Crystal  Space group  Case  Method  Remark  Result  observed
Ta2WReS8  Pmm2  -1% biaxial strain in the (010) plane  PBE+D3(BJ)  -  maximum distance from Ta to its first-shell neighbors 2.446 Å; out-of-plane strain normal to (010) 0.274 %  -
indium(II) telluride  P63/mmc  -  PBE+D3(BJ)  -  minimum optical phonon frequency ω_min at the Γ point (imaginary modes negative) 12.83 cm^-1  -
CuO2  Cmcm  -  DFT (PBE)  doubtful: it includes the strain energy of another functional's geometry  enthalpy of formation -0.03 eV/atom  -
boron nitride  P-6m2  at 1.5 GPa  DFT-LDA  without LO-TO splitting  highest phonon wavenumber at q = 0 (without LO–TO splitting) 1403 cm^-1  BN (hexagonal, AA' stacking, P63/mmc) at ambient pressure: highest zone-centre phonon = 1366 cm⁻¹ (Raman spectroscopy)
tin(IV) sulfide  -  two-dimensional crystal, +3% biaxial strain in its plane  HSE06@PBE  -  computed minimum direct energy gap 2.670 eV  -
niobium monophosphide  I41md  -  PET-OMat-S (machine-learned potential)  -  shear modulus (VRH average) 107.6 GPa; Young's modulus (Voigt–Reuss–Hill average) 269.2 GPa; elastic modulus C11 314.1 GPa; elastic modulus C12 149.2 GPa; elastic modulus C13 116.1 GPa; elastic modulus C33 251.7 GPa  C11 = 350 GPa (tetragonal non-centrosymmetric, single crystal, 77 K, ultrasound pulse-echo), C33 = 280 GPa (tetragonal, 1.8 K, ultrasound pulse-echo with density)
InGaS2  -  two-dimensional crystal  DFT (PBE)  -  average in-plane Young's modulus of the sheet 62.88 N/m  -
Ba2TiMoO6  I4/mmm  on the lattice of Sr2TiMoO6  DFT (PBEsol)  -  computed energy gap 0.00 eV  -
HfTiO6  -  sheet  DFT (PBE)  doubtful  CBM depth below vacuum 5.95 eV  -
Cd3BeS3Se  R3m  +1.5% shear strain between [1-100] and [11-20]  r2SCAN meta-GGA  -  computed energy gap 1.94 eV  -
HfZrNbN3  I4mm  +2% biaxial strain in the (001) plane  r2SCAN meta-GGA  -  average volume per atom 11.8 Å^3/atom  -
W3MoSe6Te2  Pmm2  -  PET-OMat-S+D3(BJ) (machine-learned potential)  -  average volume per atom 21.2 Å^3/atom  -